First-principles data

1. Al2CoRh3Ni2 in Fmmm: PET-OMat-S (machine-learned potential) average volume per atom 12.7 A^3/atom
2. InGa3Al2P6 in P3m1, no. 156: LDA average volume per atom 20.6 A^3/atom
3. PdNi8 in I4/mmm, no. 139: EAM (force field) average volume per atom 11.4 A^3/atom
4. ZrRuAl2 in F-43m, no. 216: PET-MAD-S 1.6 (machine-learned potential) average volume per atom 16.0 A^3/atom
5. CdZn3S4 in Amm2, no. 38, -0.8% biaxial strain in the (001) plane: PET-MAD-S 1.6 (machine-learned potential) average volume per atom 20.8 A^3/atom
6. Hg4ZnS2Te3 in R3m, no. 160: PBE0 average volume per atom 30.1 A^3/atom
7. CaMnS2O8 in C2/m, no. 12: LDA+U average volume per atom 12.1 A^3/atom
8. AgPS in Pnma, at 4.5 GPa: r²SCAN average volume per atom 19.5 A^3/atom
9. SrAg2Se2 in P-3m1: BLYP average volume per atom 27.3 A^3/atom
10. HfWB2 in Amm2, no. 38: optB88-vdW average volume per atom 11.5 A^3/atom
11. RhAsSe in P213, no. 198, +0.75% biaxial strain in the (111) plane: r²SCAN average volume per atom 17.9 A^3/atom
12. lithium aluminum disulfide in P63/mmc, no. 194: PBEsol average volume per atom 19.2 A^3/atom
13. ZnCd2C3N6 in C2/m, no. 12, +1% biaxial strain in the (010) plane: optPBE-vdW average volume per atom 12.9 A^3/atom
14. MgH2CdO2Cl2 in P3m1, no. 156: r²SCAN average volume per atom 14.1 A^3/atom
15. CaMnF6 in R-3, no. 148: PBEsol (remark: doubtful: two programs disagree under PBEsol) average volume per atom 14.7 A^3/atom
16. cadmium(II) selenide in R3m, no. 160: r²SCAN average volume per atom 28.9 A^3/atom [lab value: CdSe (P63mc): volume 28.05 Å³/atom (diffraction)]
17. 4H-metallic silver in P63/mmc, no. 194, -2.4% uniaxial strain along [11-20]: r²SCAN+D3(BJ) average volume per atom 16.8 A^3/atom [lab value: unstrained Ag (P63/mmc): volume 18.04 Å³/atom (diffraction)]
18. ScGa in P21/m, no. 11: r²SCAN average volume per atom 19.9 A^3/atom [lab value: ScGa (Cmcm): volume 19.98 Å³/atom (diffraction)]
19. Mo2Al in P-3m1: PBEsol average volume per atom 15.1 A^3/atom
20. Ti3N in R-3c: PBEsol+U average volume per atom 14.3 A^3/atom
21. SrCaPb2TeS3 in Pm: PBEsol average volume per atom 27.5 A^3/atom
22. Cu2CdGeS3Se in Cm, no. 8: SevenNet-0 (machine-learned potential) average volume per atom 21.1 A^3/atom
23. wurtzite aluminium arsenide in P63mc, no. 186, -1.2% uniaxial strain along [0001]: AM05 average volume per atom 22.8 A^3/atom [lab value: unstrained AlAs (F-43m): volume 22.67 Å³/atom (diffraction)]
24. Ti2CuGe in P4/mmm, no. 123, +1% biaxial strain in the (001) plane: r²SCAN+rVV10+SOC average volume per atom 14.7 A^3/atom